We ran GGA-PBEsol on TaSbV2O10 (P4) (+1.6% biaxial strain in the (001) plane) (remark: doubtful) and found that its electron effective mass is 1.16 m0.
We ran SevenNet-l3i5+D3(BJ) (machine-learned potential) on indium monotelluride (InTe) (R3m) and found that its volume per atom is 34.9 A^3/atom. In the lab, InTe (Fm-3m) shows a volume of 29.22 Å³/atom (diffraction).
When MoNb₂Te₈W (Pmm2) is calculated with GGA-PBEsol (remark: doubtful: it includes the strain energy of another functional's geometry), the ΔEf is -0.25 eV/atom.
When CoCu₂Ni (I-4m2) is calculated with revPBE, the net magnetization is 0.53 μB/atom.
We ran r2SCAN+rVV10 on a nanosheet of Se₄VW (on the lattice of NbWSe4) and found that its vacuum work function is 5.56 eV.
We ran WC on Al₂As₆Ga₃In (Cm) (remark: doubtful: it includes the strain energy of another functional's geometry) and found that its ΔEf is -0.33 eV/atom.
When LiNa₃O₂ (Pn-3m) is calculated with r²SCAN, the ΔEf is -1.47 eV/atom.
When Al₂GaInN₄ (I-42m) (+6.75% shear strain between [100] and [001]) is calculated with HSE06@PBE, the calculated smallest valence-to-conduction band gap at the same k-point is 2.794 eV.
When Na2H2OTe (Pm) (-3% uniaxial strain along [010]) is calculated with GW (G₀W₀@PBEsol), the calculated smallest valence-to-conduction band gap at the same k-point is 3.287 eV.
We ran r²SCAN on a nanosheet of S₂Se₂SnTi and found that its density of electronic states g(E) within roughly 0.2 eV on either side of the Fermi level is 0.147 states/eV per atom.
When wurtzite magnesium selenide (P6₃mc) is calculated with PBEsol+SOC, the volume per atom is 26.1 A^3/atom.
We ran GGA-PBEsol on Al₄Ir₂MnNi (Cmmm) and found that its density of electronic states g(E) within roughly 0.4 eV on either side of the Fermi level is 0.444 states/eV per atom, its near-EF spin polarization is -32.95 % and its highest spin magnetic moment among all atomic sites is 1.161 μ_B.
We ran MACE-MPA-0 (machine-learned potential) on Sc2TlP3 (P-6m2) and found that its ΔEf is -0.72 eV/atom.
When Cd₃HgSe₄ (Pm) is calculated with PET-OMAD-S+D3(BJ) (machine-learned potential), the volume per atom is 27.4 A^3/atom.
We ran GGA-PBE on CoNiRu₂Si₈ (P2/m) (at 3 GPa) and found that its volume per atom is 13.9 A^3/atom.
When Mo₄SSeTe₆ (Pm) (+0.5% uniaxial strain along [010]) is calculated with MACE-MPA-0+D3(BJ) (machine-learned potential), the volume per atom is 23.3 A^3/atom.